Simulation summary

DFT-PBEsol run on Ba4BiSb (P4/mmm), 2 + 2 superlattice finished: atomic volume = 41.8 Å³/atom
DFT-PBE run on rock-salt lithium chloride finished: atomic volume = 17.1 Å³/atom; vs experiment: volume = 17.00 Å³/atom (diffraction)
DFT-PBEsol run on Al1 C4 Cr1 Ta2 Ti4 (P-6m2), 1 + 1 superlattice finished: atomic volume = 12.5 Å³/atom
SevenNet-0 (machine-learned potential) run on FeCo2Ni (P3m1) finished: atomic volume = 10.3 Å³/atom
DFT-PBE run on C1 Hg1 Mn6 N1 Zn1 (P4mm), 1 + 1 superlattice finished: atomic volume = 12.3 Å³/atom
PET-OMat-S (machine-learned potential) run on C2 Hf1 N2 Ti1 V2 (P4/mmm), 1 + 1 superlattice finished: atomic volume = 10.2 Å³/atom
DFT (r2SCAN) run on As1 In2 P1 (P-4m2) finished: atomic volume = 27.1 Å³/atom
DFT-PBEsol run on Al1 As2 B4 In1 P4 (P-4m2), 1 + 1 superlattice finished: atomic volume = 15.6 Å³/atom
DFT-PBE run on BST 50/50 (Pmm2), 2 + 2 superlattice finished: atomic volume = 12.8 Å³/atom
DFT-PBEsol run on C1 N1 Nb1 Ta1 (P-6m2), 4 + 4 superlattice finished: atomic volume = 11.0 Å³/atom
DFT-PBEsol run on aluminum(III) oxide (Cmc21) finished: atomic volume = 13.3 Å³/atom; vs experiment: Al2O3 (R-3c): volume = 8.53 Å³/atom (diffraction)
MACE-MPA-0 (machine-learned potential) run on Br3 Cl3 La2 (P-6), 1 + 1 superlattice finished: atomic volume = 29.5 Å³/atom
optB86b-vdW run on Al2 As3 In2 P1 (R3m) finished: atomic volume = 25.2 Å³/atom
MACE-MPA-0 (machine-learned potential) run on Co1 Fe2 Ni2 Pd2 Pt1 (Pmmm), 1 + 1 superlattice finished: atomic volume = 13.1 Å³/atom
DFT-PBEsol run on GaAlBiSb (P3m1), 1 + 1 superlattice finished: atomic volume = 30.3 Å³/atom
DFT-PBEsol run on Sc2O3 (P-3m1) finished: atomic volume = 10.8 Å³/atom; vs experiment: Sc2O3 (Ia-3): volume = 11.96 Å³/atom (diffraction)
PBE+D3(BJ) run on Al1 Ga1 In2 Sb4 (R3m), 1 + 1 superlattice finished: atomic volume = 32.2 Å³/atom
MACE-MPA-0 (machine-learned potential) run on calcite-type gallium orthoborate finished: atomic volume = 9.0 Å³/atom; vs experiment: volume = 8.53 Å³/atom (100 K, diffraction)
DFT-PBEsol run on Hg1 N2 Si1 (P3m1) finished: atomic volume = 12.3 Å³/atom
PET-MAD-S 1.6 (machine-learned potential) run on HfSnH4 (R-3m) finished: atomic volume = 11.0 Å³/atom
MACE-MPA-0 (machine-learned potential) run on Ag1 Cl2 Na1 (P4/mmm), 1 + 1 superlattice finished: atomic volume = 22.7 Å³/atom
PET-OMat-S (machine-learned potential) run on Nb (Im-3m) finished: atomic volume = 18.3 Å³/atom; vs experiment: volume = 17.98 Å³/atom (diffraction)
DFT (r2SCAN) run on LiSc (P4/mmm), 1 + 1 superlattice finished: atomic volume = 22.3 Å³/atom
PET-MAD-S 1.6 (machine-learned potential) run on Ge1 Mg4 Si1 (P4/nmm), 2 + 2 superlattice finished: atomic volume = 21.3 Å³/atom
PET-OMat-S (machine-learned potential) run on Ga3P2As (P-4m2) finished: atomic volume = 21.8 Å³/atom
MACE-MPA-0 (machine-learned potential) run on B1 silver monochloride finished: atomic volume = 22.3 Å³/atom; vs experiment: volume = 21.33 Å³/atom (diffraction)
SevenNet-0 (machine-learned potential) run on Bi1 Cl2 O2 Y1 (P4mm), 1 + 1 superlattice finished: atomic volume = 18.2 Å³/atom
DFT (r2SCAN) run on Al1 As4 Ga1 In2 (Pm), 2 + 2 superlattice finished: atomic volume = 25.5 Å³/atom
DFT-PBE run on B2 Co1 Ni1 (Amm2) finished: atomic volume = 7.9 Å³/atom
Stillinger-Weber (force field) run on 4H-ZnSe (P63mc) finished: atomic volume = 22.8 Å³/atom; vs experiment: ZnSe (F-43m): volume = 22.76 Å³/atom (diffraction)
DFT-PBEsol run on Ba2 O6 Ti1 Zr1 (Pmm2) finished: atomic volume = 13.7 Å³/atom
PET-OMat-S (machine-learned potential) run on C1 N2 Nb2 Ta2 (Pmm2), 2 + 2 superlattice finished: atomic volume = 12.3 Å³/atom